* titanite-type CaSi2O5 in C2/c: optB88-vdW, Reuss's bound, as under hydrostatic pressure bulk modulus K 163 GPa [measured: bulk modulus = 178.2 GPa (titanite A2/a, isothermal, A2/a phase stable above about 0.2 GPa, K' fixed at 4, high-pressure X-ray diffraction)]
* rock salt LiF: BLYP bulk modulus K 66 GPa [measured: bulk modulus = 69.58 GPa (NaCl structure, 298 K, from single-crystal elastic constants)]
* triclinic CuWO4 in P-1: r2SCAN+U bulk modulus K 125 GPa [measured: bulk modulus = 139 GPa (triclinic cuproscheelite, high-pressure powder x-ray diffraction)]
* tetragonal YCrO4 in I41/amd: r2SCAN0 bulk modulus K 144 GPa [measured: bulk modulus = 136 GPa (zircon, powder, 300 K, high-pressure XRD)]
* mullite-type BiMn2O5: revPBE+D3 (remark: D3 may have made this false) bulk modulus K 141 GPa [measured: bulk modulus = 138 GPa (synchrotron powder XRD in diamond anvil cell)]
* perovskite KMgF3 in Pm-3m: optB88-vdW bulk modulus K 73 GPa [measured: bulk modulus = 75 GPa (cubic perovskite, adiabatic)]
* orthorhombic BaZnF4 in Cmc21: vdW-DF2 bulk modulus K 55 GPa
* tetragonal CeVO4 in I41/amd: r²SCAN bulk modulus K 109 GPa [measured: bulk modulus = 112 GPa (powder, high-pressure XRD)]
* szomolnokite (FeSO4·H2O) in C2/c: rVV10, Reuss's bound, as under hydrostatic pressure bulk modulus K 50 GPa [measured: bulk modulus = 45 GPa (high-pressure diffraction)]
* O'3-NaNiO2 in C2/m: rev-vdW-DF2 bulk modulus K 118 GPa [measured: bulk modulus = 119.6 GPa (monoclinic Jahn-Teller distorted layered, 290 K, high-pressure neutron powder diffraction)]
* MnSiO3 clinopyroxene: AM05 bulk modulus K 60 GPa [measured: bulk modulus = 102 GPa (clinopyroxene P21/c)]
* tetragonal BaMn2P2 in I4/mmm: r2SCAN+rVV10 bulk modulus K 57 GPa
* tetragonal ZrSiO4 in I41/amd: rVV10 bulk modulus K 208 GPa [measured: bulk modulus = 227 GPa (zircon, single crystal, 298 K, assumed K' of 6.5; data considered anomalous, high-pressure X-ray diffraction)]
* cubic NaI in Fm-3m: vdW-DF2 bulk modulus K 16 GPa [measured: bulk modulus = 15.1 GPa (rocksalt, 293 K)]
* cubic Hf3N4: optB86b-vdW bulk modulus K 249 GPa [measured: bulk modulus = 227 GPa (powder, compression measurements)]
* rock-salt RbCl in Fm-3m: PBE+D3 bulk modulus K 16 GPa [measured: bulk modulus = 15.6 GPa (ultrasonic)]
* monoclinic LiN3 in C2/m: vdW-DF3-opt2 bulk modulus K 40 GPa [measured: bulk modulus = 19.1 GPa (equation of state)]
* akimotoite (MgSiO3) in R-3: r2SCAN+D4 bulk modulus K 216 GPa [measured: bulk modulus = 212 GPa (ilmenite, Brillouin scattering)]
* orthorhombic Bi2Ga4O9 in Pbam: HSE bulk modulus K 100 GPa [measured: bulk modulus = 102 GPa (synchrotron powder XRD in diamond anvil cell)]
* zinc-blende CdS in F-43m: BEEF-vdW bulk modulus K 50 GPa [measured: CdS (P63mc): bulk modulus = 62 GPa]
* eitelite Na2Mg(CO3)2: PBE0, Reuss's bound, as under hydrostatic pressure bulk modulus K 66 GPa [measured: bulk modulus = 68.6 GPa (single crystal, synchrotron single-crystal XRD in a diamond-anvil cell)]
* rhombohedral Sb2Te3 in R-3m: MS2 bulk modulus K 10 GPa [measured: bulk modulus = 40 GPa (equation of state with B' = 4.0)]
* zinc blende AlP, r2SCAN-optimized structure: AFQMC, under hydrostatic pressure (remark: in a supercell of 8 atoms, carried to the infinite crystal by the RPA) bulk modulus K 94 GPa [measured: bulk modulus = 95 GPa]
* beta-LiGaO2: HSE06+D3 bulk modulus K 102 GPa
* MgCr2O4 in Cmcm: BEEF-vdW bulk modulus K 176 GPa [measured: bulk modulus = 185.4 GPa (with its pressure derivative fixed at 4, by x-ray diffraction under pressure)]
* cubic RhAs3 in Im-3: optB86b-vdW bulk modulus K 122 GPa [measured: bulk modulus = 130 GPa (skutterudite)]
* crocoite (PbCrO4): r2SCAN0 bulk modulus K 46 GPa [measured: bulk modulus = 57 GPa (powder, 295 K, X-ray diffraction in a diamond cell)]
* rock-salt HfN in Fm-3m: r2SCAN+D4 bulk modulus K 286 GPa [measured: bulk modulus = 306 GPa (rock salt, from single-crystal elastic constants)]
* Ca(OH)2 in P-3m1: revPBE+D3 bulk modulus K 41 GPa [measured: bulk modulus = 32.4 GPa (trigonal portlandite (brucite group), single crystal, Brillouin spectroscopy)]
* chalcopyrite AgGaSe2: GGA-PBE bulk modulus K 50 GPa [measured: bulk modulus = 65 GPa (chalcopyrite)]
* fcc Ir in Fm-3m: HSE06+D3 bulk modulus K 439 GPa [measured: bulk modulus = 355 GPa (fcc, 300 K)]
* alpha-Bi2Te3: vdW-DF2 bulk modulus K 21 GPa [measured: bulk modulus = 32.5 GPa (alpha, rhombohedral tetradymite)]